Simulation summary

We ran HSE on C₁₈H₁₅Cl₆NO₅ [P1] and found that its computed band gap is 4.05 eV. When BaSn2 [P-3m1] is calculated with r²SCAN, the volume is 35.9 Å³/atom. Measurements on it find a volume of 34.65 Å³/atom (293 K, diffraction). We ran r²SCAN on CoGa2Al6 [Immm] and found that its elastic constant (C44) is 69.5 GPa, its elastic constant (C55) is 21.3 GPa and its elastic constant (C66) is 75.5 GPa. We ran r²SCAN on LaYAu4 [C2/m] and found that its elastic constant (C44) is 36.4 GPa, its elastic constant (C55) is 28.0 GPa, its elastic constant (C66) is 35.8 GPa, its elastic constant (C15) is 19.7 GPa, its elastic constant (C25) is -18.4 GPa and its elastic constant (C35) is -7.5 GPa. When Ba6Y2PtRu3O18 [P3m1] is calculated with r²SCAN, the nearest neighbours (Ru–O) is 1.91 Å, the nearest neighbours (Pt–O) is 1.98 Å, the nearest neighbours (Y–O) is 2.17 Å and the nearest neighbours (Ba–O) is 2.78 Å. We ran r²SCAN on Ba₂MoO₅ [Pna2₁] and found that its distance to the next valence band is 0.00 eV. We ran r²SCAN on BaGaAlO₄ [C2] and found that its electron density of states mass is 0.43 m_e, its effective density of conduction states at 300 K is 7.1e+18 per cm³, its distance to the next conduction band is 1.89 eV, its hole mass is 3.4 m_e, its hole density of states mass is 3.9 m_e and its effective density of valence states at 300 K is 1.9e+20 per cm³. When AgSn₅As₄ [I4/mmm] is calculated with r²SCAN, the mean Bader charge (Ag) is -0.31 e, the mean Bader charge (Sn) is 0.65 e and the mean Bader charge (As) is -0.74 e. When Eu4N2HBr [R-3m] is calculated with r²SCAN, the mean interband ε2 from 800 to 2500 nm is 8.8. We ran r²SCAN on Ti₅Al₂C₂N [R3̄m] and found that its formation energy is -1.04 eV/atom. We ran r²SCAN shifted to the HSE06 gap + spin-orbit coupling on MgGa2Te4 [I-4] and found that its refractive index at long wavelengths is 2.80, its electronic permittivity is 7.82, its refractive index at 589 nm is 3.28, its birefringence at long wavelengths is 0.021, its birefringence at 589 nm is 0.059 and its onset of direct absorption at 1 per μm is 2.20 eV. When C15 ThRu₂ is calculated with r²SCAN, the states at the Fermi level per eV per atom of its element (Th 6d) is 0.44, the states at the Fermi level per eV per atom of its element (Th 5f) is 0.16 and the states at the Fermi level per eV per atom of its element (Ru 4d) is 1.20. When Cs₄AcU₃Se₈ [R3̄m] is calculated with r²SCAN+rVV10, the magnetic moment is 0.56 μB/atom. We ran r²SCAN on Tl₂Cu₂TiS₄ [P4₂/mcm] and found that its volume is 22.2 Å³/atom. When clinosafflorite (cobalt diarsenide) is calculated with r²SCAN, the electron effective mass is 0.89 m_e. When RhAl₂ [I4/mmm] is calculated with r²SCAN, the electrons per atom (filled shells, Rh 4d) is 8.5, the band centre from the Fermi level (filled shells, Rh 4d) is -3.31 eV, the electrons per atom (filled shells, Al 3p) is 2.1 and the band centre from the Fermi level (filled shells, Al 3p) is -4.47 eV. We ran r²SCAN+rVV10 on C₂₆H₁₀F₂N₄S₂ [P1̄] and found that its bulk over shear modulus is 1.77, its longitudinal sound speed is 3.89 km/s, its transverse sound speed is 2.21 km/s, its mean sound speed is 2.45 km/s, its Debye temperature is 330 K and its minimum lattice thermal conductivity is 0.94 W/(m K). When KBiSnS3 [P21/m] is calculated with r²SCAN+rVV10, the nearest neighbours (Sn–S) is 2.62 Å, the nearest neighbours (Bi–S) is 2.80 Å and the nearest neighbours (K–S) is 3.16 Å. When Mg₂Pd₉Au [P4/mmm] is calculated with r²SCAN, the interband ε2 (0.5 eV) is 132, the interband ε2 (0.75 eV) is 61, the interband ε2 (1 eV) is 34, the interband ε2 (1.25 eV) is 26, the interband ε2 (1.5 eV) is 21 and the interband ε2 (2 eV) is 16. When In₂GaBi₂ [Ibam] is calculated with r²SCAN+rVV10, the band centre from the Fermi level (filled shells, Ga 4p) is -3.95 eV, the electrons per atom (filled shells, Bi 6s) is 1.8, the band centre from the Fermi level (filled shells, Bi 6s) is -10.64 eV, the electrons per atom (filled shells, Bi 6p) is 3.0 and the band centre from the Fermi level (filled shells, Bi 6p) is -2.70 eV. When Mg3Pt2Ag [Cmmm] is calculated with r²SCAN, the colour CIELAB (L*) is 86, the colour CIELAB (a*) is 1, the colour CIELAB (b*) is 1 and the colour CIELAB (C*) is 2. When La₆Co₂Zn [Immm] is calculated with r²SCAN, the plasma frequency is 1.95 eV, the rms Fermi velocity is 2.15 ×10⁵ m/s, the resistivity times mean free path is 30.8 ×10⁻¹⁶ Ω m², the lowest plasma frequency is 1.79 eV, the highest plasma frequency is 2.10 eV and the resistivity times mean free path along best axis is 26.9 ×10⁻¹⁶ Ω m². We ran r²SCAN on Ag₂AsS₃ [Imm2] and found that its reflectance (450 nm) is 26 %, its reflectance (550 nm) is 24 %, its reflectance (633 nm) is 26 % and its reflectance (650 nm) is 26 %. When ScTi₄Ir₅ [P4/mmm] is calculated with r²SCAN, the volume is 15.2 Å³/atom. When Na₂AuAs [Cmcm] is calculated with r²SCAN, the bulk over shear modulus is 1.90, the longitudinal sound speed is 3.12 km/s, the transverse sound speed is 1.74 km/s, the mean sound speed is 1.93 km/s, the Debye temperature is 204 K and the minimum lattice thermal conductivity is 0.46 W/(m K). When C15H12AgF3N4O3S [P-1] is calculated with r²SCAN+rVV10 shifted to the HSE06 gap, the refractive index at long wavelengths is 1.78, the electronic permittivity is 3.16, the refractive index at 589 nm is 1.84, the birefringence at long wavelengths is 0.432, the birefringence at 589 nm is 0.527 and the Abbe number is 15. We ran r²SCAN on Zr₂Rh₃Cu [P3̄m1] and found that its interband ε2 (0.5 eV) is 62, its interband ε2 (0.75 eV) is 41, its interband ε2 (1 eV) is 34, its interband ε2 (1.25 eV) is 28, its interband ε2 (1.5 eV) is 23 and its interband ε2 (2 eV) is 22. We ran r²SCAN + spin-orbit coupling on Ra₃Mn₂O₈ [R3̄m] and found that its orbital moments (spins along c, Mn) is -0.023 μB and its orbital moments (spins along a, Mn) is -0.024 μB. We ran r²SCAN+rVV10 on Y₄ZnTe₃ [Cmmm] and found that its elastic constant (C11) is 107 GPa, its elastic constant (C12) is 20.3 GPa, its elastic constant (C13) is 65.7 GPa, its elastic constant (C22) is 140 GPa, its elastic constant (C23) is 17.2 GPa and its elastic constant (C33) is 106 GPa. We ran r²SCAN on calcium ferrite-type CaAl₂O₄ and found that its electron density of states mass is 1.1 m_e, its effective density of conduction states at 300 K is 2.9e+19 per cm³, its distance to the next conduction band is 0.21 eV, its hole mass is 2.3 m_e, its hole density of states mass is 3.2 m_e and its effective density of valence states at 300 K is 1.5e+20 per cm³. When Y2Au6Al [P-3m1] is calculated with r²SCAN, the states at the Fermi level per eV per atom of its element (Y 4d) is 0.67, the states at the Fermi level per eV per atom of its element (Au 5d) is 0.071 and the states at the Fermi level per eV per atom of its element (Al 3p) is 0.37. When Y₂BiS [R3̄m] is calculated with r²SCAN+rVV10, the bulk modulus is 76 GPa.